Ba₃AgTaO₆ in #167 | r2SCAN meta-GGA | D_calc 7.16 g/cc | energy of cohesion 5.84 eV atom⁻¹
HO–Si–Si–CCH surface dimer under −0.5% strain | DFT (PBE) | strain and steric energy 0.05 eV per dimer | ionisation energy 4.33 eV
TlBiCl₆ in #12 | optB86b-vdW | total magnetic moment per atom 0.0 Bohr magnetons per atom
clinopyroxene CaZnGe2O6 in C2/c | a hybrid's calculation of manganese's light (HSE06 ΔSCF on r2SCAN+U's structure, scaled to measurement) | Mn²⁺ emission energy 1.85 eV
MoAlSi in #153 | r2SCAN meta-GGA | D_calc 5.91 g/cc | formation energy with respect to competing phases 16 meV atom⁻¹ | energy of cohesion 5.03 eV atom⁻¹ | total density of states (TDOS) at EF 0.55 per eV per atom
KVO3·H2O in P21/m | r2SCAN meta-GGA | volume per atom 13 Å^3/atom
layer of germanium 30 nm thick, doped with 2×10¹⁹ cm⁻³ antimony on a substrate with 1×10¹⁶ cm⁻³ gallium and heat-treated at 780 °C for 0.016 s | VASP (LDA) | surface active concentration C_act 1.51 10¹⁹ cm⁻³
YBiO₂Br₂ in #51 | DFT (PBEsol) | enthalpy of formation -2.1 eV atom⁻¹
La₂Be₂SnO₇ in #113 | r2SCAN meta-GGA | total magnetic moment per atom 0.0 Bohr magnetons per atom
NpAu₂Cd₂ in #12 | r2SCAN meta-GGA | D_calc 12.95 g/cc | formation energy with respect to competing phases 11 meV atom⁻¹ | energy of cohesion 3.06 eV atom⁻¹ | total density of states (TDOS) at EF 0.43 per eV per atom
ZrTiN2 in R-3m, compare: mixture | RPBE against the same mixture | energy above the competing-phase mixture (RPBE) 44 meV atom⁻¹
SrAlGeH in R-3m | r2SCAN+rVV10 | D_calc 3.80 g/cc | formation energy with respect to competing phases 86 meV atom⁻¹ | energy of cohesion 3.56 eV atom⁻¹
Ag₃Sb in #59, (010) slab | r2SCAN meta-GGA | work function Φ 4.4 eV
CaSn2Cl6 in R-3m | TASK | calculated band-gap energy 3.6 eV
CsPt₂Sn₂ in #139 | DFT (PBE) | enthalpy of formation -0.4 eV atom⁻¹
CsAu₄Sn₅ in #187, (0001) slab | DFT (PBE) | surface energy γ 0.2 J m⁻²